Calculated properties

When rock-salt InN (space group Fm-3m) is calculated with DFT (LDA), the volume is 12.3 Å³/atom. When InN (P63mc) is measured, the volume is 15.39 Å³/atom (diffraction).
We ran DFT (LDA) on ZrGe3Si2N8 (space group Pm) and found that its theoretical smallest direct gap is 2.333 eV.
We ran MACE-MPA-0 (machine-learned potential) on NbZrSi2O8 (space group I-4) and found that its bulk modulus is 220 GPa.
When brannerite CdV2O6 (ε_biax = +3% in the (010) plane, all other strains zero) is calculated with r2SCAN+rVV10, the hole mass (harmonic mean over directions) is 1.333 m_e.
We ran DFT-PBEsol on BiSi3 (space group Im-3m) (+2% biaxial strain in the (001) plane) and found that its density of states within about 0.2 eV of the Fermi level is 0.555 states/eV per atom, its energy relative to the unstrained cell is 10.18 meV/atom and its mean in-plane stress, positive in tension is 3.910 GPa.
When GaAl2BN4 (space group Aem2) is calculated with PET-OMat-S (machine-learned potential), the volume is 9.6 Å³/atom.
We ran PBE+U on Na5FeGe2O8 (space group C2) and found that its volume is 15.0 Å³/atom.
We ran DFT-PBE on Y2LuScO6 (space group P3m1) and found that its volume is 12.9 Å³/atom.
We ran DFT-PBE on In5Ga2P4As3 (space group R3m) ((11-20)-plane biaxial strain: +3%) and found that its lattice constant c is 74.37 Å, its density is 4.617 g/cm³, its mean distance to the nearest neighbour is 2.577 Å, its shortest distance from Ga to its first shell of neighbours is 2.519 Å, its longest distance from Ga to its first shell of neighbours is 2.604 Å and its strain normal to the (11-20) plane is -1.741 %.
When La2O3 (space group P6/mmm) (started as P321) is calculated with DFT-PBEsol (remark: doubtful: it includes the strain energy of another functional's geometry), the energy relative to the P-3m1 structure is 247.3 meV/atom.
We ran PET-MAD-S 1.6 (machine-learned potential) on Mg2AsI (space group R3m) and found that its lowest optical phonon at the zone centre (negative if imaginary) is 37.08 cm⁻¹.
When ordered Sn0.3Ge0.4Si0.3 (space group Cm) ((001)-plane biaxial strain: -2%) is calculated with DFT-r2SCAN, the density of states within about 0.2 eV of the Fermi level is 0.058 states/eV per atom, the energy relative to the unstrained cell is 8.991 meV/atom and the mean in-plane stress, positive in tension is -2.801 GPa.
We ran B3LYP on zircon-type BiVO4 (under uniaxial strain of +2.4% in the [110] direction) and found that its theoretical band gap is 4.17 eV.
We ran HSE06@PBE on Mg2SiO4 (space group I4/mmm) and found that its theoretical band gap is 5.24 eV. When Mg2SiO4 (forsterite, Pnma) is measured, the optical gap is 7.5 eV (single crystal, onset of absorption, possibly excitonic, band gap may be higher, optical transmission).
We ran SevenNet-0+D3(BJ) (machine-learned potential) on ZnO (space group P42/mnm) and found that its formation energy is -1.44 eV/atom. Measurements on ZnO (wurtzite, P63mc) find a formation enthalpy of -1.803 eV/atom.
When DyFePt4 (space group P-6m2) is calculated with DFT-PBE, the net magnetic moment is 1.26 μB/atom.
When CaMg2Bi2 (space group P-3m1) (-1.5% uniaxial strain along [11-20]) is calculated with GW (G0W0@PBEsol), the theoretical band gap is 1.10 eV.
We ran PBE+D3 on PbIn4Te7 (space group P-3m1) and found that its density of states within about 0.4 eV of the Fermi level is 0.333 states/eV per atom.
When Ga2AlAs3 (space group I-4m2) is calculated with revPBE, the formation energy is -0.41 eV/atom.
We ran MACE-MPA-0 (machine-learned potential) on Sn2ZrNbO6 (space group R3m) and found that its volume is 15.0 Å³/atom.
We ran DFT-PBE on hcp Au (space group P6_3/mmc) and found that its lowest optical phonon at the zone centre (negative if imaginary) is 34.55 cm⁻¹.
When wurtzite GaP is calculated with DFT-PBE, the theoretical band gap is 1.28 eV. In the lab, GaP (P63mc) shows a band gap of 2.19 eV (nanostructure, film, 10 K, photoluminescence excitation).
We ran DFT-r2SCAN on a two-dimensional crystal of ordered As2Se1.5S1.5 (uniaxially strained by +2% along a shortest lattice vector) (remark: doubtful) and found that its hole mass (harmonic mean over directions) is 1.245 m_e.
When V5MoN6 (space group P-6m2) is calculated with PET-OMat-S (machine-learned potential), the bulk modulus is 351 GPa.